{"compound": "CoNi2Si6", "space_group": "Immm", "system": "-2.4% biaxial strain in the (001) plane", "method": "DFT (LDA)", "unit-cell edge length a [Å]": 3.669, "unit cell dimension b [Å]": 5.194, "c lattice constant [Å]": 11.47, "mass density [g/cm³]": 5.238, "average nearest-neighbor distance [Å]": 2.262, "distance from nickel to the closest atom in its first coordination shell [Å]": 2.265}
{"compound": "monoclinic FeCo2Ni3", "space_group": "#12", "system": "at 10 GPa", "method": "PET-OMat-S (machine-learned potential)", "atomic volume [Å^3/atom]": 10}
{"compound": "hexagonal V2STe2", "space_group": "#187", "system": "spins ferromagnetic", "method": "TPSS", "N(E) within ~0.4 eV of EF [states/eV per atom]": 0.569, "spin polarization near the Fermi level [%]": -22.49, "highest spin moment of any atom [μB]": 1.110}
{"compound": "Au2PdInSn4", "space_group": "P2/m", "system": "-0.75% biaxial strain in the (001) plane", "method": "SevenNet-l3i5 (machine-learned potential)", "strain energy [meV per atom]": 0.456, "avg. in-plane stress (+ = tension) [GPa]": -0.398}
{"compound": "WHf2ReS5Se3", "space_group": "Pm", "method": "r²SCAN+D3(BJ)", "average nearest-neighbor distance at the 6-coordinate Re site [Å]": 2.450}
{"compound": "rhombohedral ordered NiGe0.25Si0.75", "space_group": "#146", "system": "-1.2% biaxial strain in the (0001) plane", "method": "DFT-r2SCAN", "N(E) within ~0.2 eV of EF [states/eV per atom]": 0.318, "strain energy [meV per atom]": 2.876, "avg. in-plane stress (+ = tension) [GPa]": -3.374}
{"compound": "goethite (HFeO2)", "space_group": "Pnma", "system": "+1.5% uniaxial strain along [100]", "method": "DFT-PBE", "unit-cell edge length a [Å]": 10.17, "unit cell dimension b [Å]": 3.009, "c lattice constant [Å]": 4.641, "mass density [g/cm³]": 4.154, "average nearest-neighbor distance [Å]": 1.437, "distance from iron to the closest atom in its first coordination shell [Å]": 1.887, "measured": "HFeO2 (Pnma): a = 9.913, b = 3.013, c = 4.58 Å (298 K, diffraction, on the paper's own axes); unstrained HFeO2 (goethite (α), Pnma): density 4.3 g/cm³"}
{"compound": "monoclinic AgCuSnSe3", "space_group": "#8", "system": "-1.5% uniaxial strain along [100]", "method": "DFT-PBEsol", "maximum distance from Cu to its first-shell neighbors [Å]": 2.414, "average strain perpendicular to the loading direction [%]": 0.480}
{"compound": "rhombohedral molybdenum disulfide", "method": "DFT (LDA)", "c33 [GPa]": 59.61, "c44 [GPa]": 27.00, "Poisson's ratio νH in the Hill approximation": 0.205, "measured": "C33 48.32 GPa (3-layer polytype, Raman interlayer breathing modes), C44 16.9 GPa (3-layer polytype, Raman interlayer shear modes)"}
{"compound": "hexagonal MoNb2N3", "space_group": "#189", "method": "PET-OMAD-S (machine-learned potential)", "atomic volume [Å^3/atom]": 10}
{"compound": "hexagonal AlN (aluminum nitride)", "space_group": "#194", "method": "DFT (LDA)", "harmonic average of the effective mass of holes over crystal directions [mₑ]": 1.870}
{"compound": "rhombohedral W3Fe", "space_group": "#166", "method": "DFT-PBE", "N(E) within ~0.2 eV of EF [states/eV per atom]": 0.773, "average band velocity magnitude at EF [10⁵ m/s]": 4.576, "spin polarization near the Fermi level [%]": 29.94, "highest spin moment of any atom [μB]": 2.203}
{"compound": "orthorhombic SbBiO4", "space_group": "#63", "method": "DFT (LDA)", "remark": "doubtful", "formation energy per atom [eV/atom]": -1.7}
{"compound": "WC", "space_group": "P63mc", "system": "+2% biaxial strain in the (0001) plane", "method": "DFT-r2SCAN", "out-of-plane strain normal to (0001) [%]": -2.528}
{"compound": "monoclinic Bi2Sb2Se3Te3", "space_group": "#8", "method": "PBE+D3(BJ)", "remark": "doubtful: the gap is so narrow that the bands may be crossed or inverted", "computed band-gap energy [eV]": 0.1}
{"compound": "rhombohedral ordered RuGe0.75Si0.25", "space_group": "#146", "method": "RPBE", "remark": "doubtful: it includes the strain energy of another functional's geometry", "formation energy per atom [eV/atom]": -0.3}
{"compound": "ZrCu", "space_group": "Pm-3m", "method": "LAK", "atomic volume [Å^3/atom]": 18}
{"compound": "trigonal SnO2 (tin dioxide)", "space_group": "#152", "method": "DFT-PBE", "computed band-gap energy [eV]": 1.9, "measured": "SnO2 (rutile, P42/mnm): band gap 3.7 eV (0 K)"}
{"compound": "VP2O7", "space_group": "P21/c", "system": "-1.6% biaxial strain in the (001) plane", "method": "DFT-PBEsol", "unit-cell edge length a [Å]": 8.535, "unit cell dimension b [Å]": 5.051, "c lattice constant [Å]": 13.13, "mass density [g/cm³]": 2.938, "average nearest-neighbor distance [Å]": 1.562, "distance from oxygen to the closest atom in its first coordination shell [Å]": 1.510}
{"compound": "tetragonal Rb2CuFeF6", "space_group": "#139", "method": "DFT-r2SCAN", "magnetic moment per atom [μB/atom]": 0.0}
{"compound": "GaSe (gallium selenide)", "system": "atomically thin sheet, +1% uniaxial strain along a shortest lattice vector", "method": "HSE06@PBE", "electron affinity χ [eV]": 3.5}
{"compound": "tetragonal CsKHCl", "space_group": "#99", "method": "DFT-PBEsol", "θD from elastic constants [K]": 158.6}
{"compound": "orthorhombic CsKCoF5", "space_group": "#63", "method": "PBE+U", "formation energy per atom [eV/atom]": -2.6}
{"compound": "tetragonal Fe2Co3Ni3", "space_group": "#115", "method": "MEAM (force field)", "atomic volume [Å^3/atom]": 11}
{"compound": "KF", "space_group": "Fm-3m", "system": "at 12 GPa", "method": "optB88-vdW", "atomic volume [Å^3/atom]": 15, "measured": "KF (Fm-3m) at ambient pressure: volume 19.11 Å³/atom (diffraction)"}
{"compound": "monoclinic GaAlS3", "space_group": "#8", "method": "DFT-PBEsol", "average first-shell bond length around the S site [Å]": 2.374}
{"compound": "tetragonal W2Ge3C5", "space_group": "#119", "method": "DFT-r2SCAN", "N(E) within ~0.2 eV of EF [states/eV per atom]": 0.332}
{"compound": "β-magnesium chloride", "method": "DFT (LDA)", "average electron effective mass [mₑ]": 0.35}
{"compound": "orthorhombic Cd3Cu5O8", "space_group": "#44", "system": "on the lattice of Cd3Sn5O8", "method": "PBE+D3(BJ)", "computed band-gap energy [eV]": 0.0}
{"compound": "orthorhombic GdAuIn4", "space_group": "#63", "method": "PBE+U", "highest spin moment of any atom [μB]": 6.970}
{"compound": "rhombohedral La4Ti3O12", "space_group": "#148", "method": "TPSS", "remark": "doubtful: it includes the strain energy of another functional's geometry", "formation energy per atom [eV/atom]": -3.4}
{"compound": "NbVO4", "space_group": "Cmmm", "system": "+0.75% uniaxial strain along [001]", "method": "revTPSS", "N(E) within ~0.2 eV of EF [states/eV per atom]": 0.497, "spin polarization near the Fermi level [%]": 90.14, "highest spin moment of any atom [μB]": 1.686}